## Au2IrWSe6 (#11), NSP calculation
r2SCAN+rVV10 results
volume: 22.5 Å³/atom

## BiRh3S6 (#13)
r2SCAN+rVV10 results
volume: 18.3 Å³/atom

## CoCrZrO5 (#14)
r2SCAN+U results
volume: 10.2 Å³/atom

## Ni2In2O5 (#15)
r2SCAN+U results
volume: 11.2 Å³/atom

## MnFe5 (#216)
DFT (r2SCAN) results
volume: 12.2 Å³/atom

## Bi4O5S (P-1)
r2SCAN+rVV10 results
volume: 18.3 Å³/atom

## Nb8C (#11)
DFT (r2SCAN) results
volume: 16.7 Å³/atom

## ZrNbS3 (P1)
r2SCAN+rVV10 results
volume: 19.0 Å³/atom

## Sr3PtTe4 (P4/nmm)
DFT (r2SCAN) results
volume: 34.6 Å³/atom

## La4NiSb5 (#115)
r2SCAN+rVV10 results
volume: 30.7 Å³/atom

## AcBiOS2 (P4/nmm)
vdW-DF3-opt2 results
volume: 23.8 Å³/atom

## CuGaMoO5 (Pca21)
DFT (r2SCAN) results
volume: 12.8 Å³/atom

## NiBeSi (#62)
DFT (r2SCAN) results
volume: 10.1 Å³/atom

## LaTm4OsTe4 (#8)
r2SCAN+rVV10 results
volume: 28.9 Å³/atom

## Cr4Si3 (P2)
DFT (r2SCAN) results
volume: 12.4 Å³/atom

## AgPS4 (P-1)
rev-vdW-DF2 results
volume: 25.4 Å³/atom

## Y6Co3Ni (#8)
DFT (r2SCAN) results
volume: 23.0 Å³/atom

## iron(II) aluminate (FeAl2O4) (#141)
r2SCAN+U+rVV10 results
volume: 9.6 Å³/atom
experiment: FeAl2O4 (Fd-3m): volume 9.69 Å³/atom (diffraction)

## La3O4 (R-3m)
DFT (r2SCAN) results
volume: 17.7 Å³/atom

## CrSn3P4 (#13)
r2SCAN+rVV10 results
volume: 20.3 Å³/atom

## Y2CoVN4 (P21/c), no spin
DFT (r2SCAN) results
volume: 11.4 Å³/atom

## Sc2Si5Sb3 (P3m1)
r2SCAN+rVV10 results
volume: 23.7 Å³/atom

## Au2MoCO6 (#2)
r2SCAN+rVV10 results
volume: 15.2 Å³/atom

## CuZn3O3 (#36)
DFT (r2SCAN) results
volume: 11.8 Å³/atom

## GaGe (#12), NSP calculation
r2SCAN+rVV10 results
volume: 21.2 Å³/atom

## FeInReO6 (#113)
DFT (r2SCAN) results
volume: 11.4 Å³/atom

## SmGdCrNiSi4 (#59)
DFT (r2SCAN) results
volume: 17.4 Å³/atom

## vanadium monoxide (VO) (#12), NSP calculation
DFT (r2SCAN) results
volume: 9.6 Å³/atom
experiment: VO (Fm-3m): volume 8.74 Å³/atom (diffraction)

## Li5Cu14Au4As2Cl3 (#123)
DFT (r2SCAN) results
volume: 14.5 Å³/atom

## LiMn2 (#139)
DFT (r2SCAN) results
volume: 15.1 Å³/atom

## Nb3InBi (R-3m)
r2SCAN+rVV10 results
volume: 21.6 Å³/atom

## TiTeF8 (P21/c)
r2SCAN+rVV10 results
volume: 13.9 Å³/atom